Simulation summary

Calculations on B1 magnesium sulphide with PBE yield a static dielectric constant of 16.4. Experiment gives it a static permittivity of 11 (rock salt).
With rev-vdW-DF2, we obtain for rutile (titania) a lattice constant a of 4.614 Å and a lattice constant c of 2.956 Å. Measurements on it find a = 4.593, c = 2.961 Å (rutile).
Calculations on orthorhombic SrSn2Se4 [Fdd2] with r2SCAN (remark: it relaxed far from the starting structure) yield a formation energy of -0.96 eV/atom.
With r2SCAN, we obtain for alpha-CsCl [Pm-3m] a volume of 35.5 Å³/atom. Experimentally, it has a volume of 35.04 Å³/atom (diffraction).
Calculations on α-Zr [P63/mmc] with PBE+D3 yield a bulk modulus of 99 GPa. Measurements on Zr (P63/mmc) find a bulk modulus of 89 GPa.
Calculations on rock-salt holmium mononitride with B3LYP yield a volume of 14.7 Å³/atom. Measurements on it find a volume of 14.47 Å³/atom (diffraction).
Calculations on cubic YbIn3 [Pm-3m] with PBE0 yield a lattice constant a of 4.670 Å. Experiment gives it a = 4.616 Å (ordered Cu3Au type).
With r2SCAN+D3, we obtain for gadolinium gallium garnet (Gd3Ga5O12) a longitudinal speed of sound of 6.41 km/s, a transverse speed of sound of 3.50 km/s and a Debye temperature of 511 K. Experimentally, it has a longitudinal speed of sound of 6.4 km/s (garnet, single crystal, 293 K, Hill average of single-crystal constants, adiabatic, ultrasonic pulse), a transverse speed of sound of 3.529 km/s (garnet, single crystal, 298 K, Hill average of single-crystal constants, adiabatic, ultrasonic pulse) and a Debye temperature of 520 K.
With HSE06+D3, we obtain for sulvanite Cu3NbS4 [P-43m] a formation energy of -0.62 eV/atom.
With optB88-vdW, we obtain for hexagonal Sc3In a formation energy of -0.31 eV/atom.
With r2SCANh, we obtain for zinc-blende ZnS a calculated band gap of 3.37 eV. Experiment gives ZnS (F-43m) a band gap of 3.6 eV (β, 0 K).
With r2SCAN, we obtain for monoclinic gallium(II) telluride a longitudinal speed of sound of 2.44 km/s, a transverse speed of sound of 1.45 km/s and a Debye temperature of 131 K. As measured, it has a Debye temperature of 158 K (monoclinic).